Crystal  Space group  Case  Functional  Remark  Result  measured
Ti2CSe2  I4/mmm  under an applied pressure of 6 GPa  PBE+D3(BJ)  -  lattice constant a 4.062 Å; lattice constant c 9.943 Å; density 5.378 g/cm³; mean distance to the nearest neighbour 2.264 Å; mean distance from the Se site to its 4 nearest neighbours 2.614 Å  -
Ge3Si7  R3m  +1.6% biaxial strain in the (010) plane  GW (G0W0@PBE)  -  theoretical smallest direct gap 1.499 eV  -
ZrNCl  -  sheet, -0.75% uniaxial strain in its plane, at right angles to a shortest lattice vector  DFT-LDA  -  energy relative to the unstrained cell 0.432 meV/atom; uniaxial stress, positive in tension -1.016 N/m  -
NbCu2  P6422  -  GGA-PBE  -  lattice constant a 4.608 Å; lattice constant c 7.024 Å; density 8.486 g/cm³; mean distance to the nearest neighbour 2.594 Å; shortest distance from Nb to its first shell of neighbours 2.638 Å; longest distance from Nb to its first shell of neighbours 2.704 Å  -
AlB3N4  C2/m  -  PET-OMAD-S (machine-learned potential)  doubtful: it includes the strain energy of another functional's geometry  formation energy -0.97 eV/atom  -
Pb2SnTiO6  P4mm  -2% biaxial strain in the (001) plane  revPBE  -  theoretical band gap 2.12 eV  -
InGaAlAs3  Cm  -  HSE06@PBE  -  theoretical smallest direct gap 1.286 eV  -
Si-XII  -  +1% biaxial strain parallel to (0001)  PET-MAD-S 1.6 (machine-learned potential)  without LO-TO splitting  highest zone-center phonon 466 cm-1  unstrained Si (Fd-3m): highest zone-centre phonon 520.9 cm⁻¹ (Raman)